Computed values

Ag3 Bi1 Hf20 Sn12 [P3̄1m, trigonal]; r2SCAN; total magnetic moment per atom: 0.00 μB/atom
T′-lanthanum copper oxide [I4/mmm, tetragonal]; r2SCAN+rVV10; total magnetic moment per atom: 0.00 μB/atom
Ga3 Nb5 [I4/mcm, tetragonal]; r2SCAN; total magnetic moment per atom: 0.00 μB/atom
Ag1 Br3 Pb1 [R3c, rhombohedral]; r2SCAN+rVV10; total magnetic moment per atom: 0.00 μB/atom
CsBSe3 [P21/c]; r2SCAN+rVV10; total magnetic moment per atom: 0.00 μB/atom
Mg12 Sr1 [I4/mmm, tetragonal]; r2SCAN; total magnetic moment per atom: 0.00 μB/atom
Pd2PtBi [Pmma]; MS2; total magnetic moment per atom: 0.00 μB/atom
Ag1 Pd2 Zr2 [I4/mmm, tetragonal]; r2SCAN; total magnetic moment per atom: 0.00 μB/atom
Au1 Cu7 Ga8 O16 [C2/m, monoclinic]; r2SCANh; total magnetic moment per atom: 0.00 μB/atom
B20 manganese silicide; r2SCAN; total magnetic moment per atom: 1.01 μB/atom [experiment: saturation moment per atom = 0.2 μB (cubic B20, single crystal, SQUID magnetometry)]
Mo2 Nb1 O6 [P4₂nm, tetragonal]; r2SCAN+U; total magnetic moment per atom: 0.00 μB/atom
magnesium bismuthate [P4₂/mnm, tetragonal]; r2SCANh; total magnetic moment per atom: 0.00 μB/atom
lanthanum oxyselenide [P3̄m1, trigonal]; r2SCAN+rVV10; total magnetic moment per atom: 0.00 μB/atom
beta-yttrium trialuminide; PBEsol; total magnetic moment per atom: 0.00 μB/atom
CdZn3Te4 [R3m]; r2SCAN+rVV10; total magnetic moment per atom: 0.00 μB/atom
Al1 N3 Si1 Sr1 [Pmc2₁, orthorhombic]; r2SCAN; total magnetic moment per atom: 0.00 μB/atom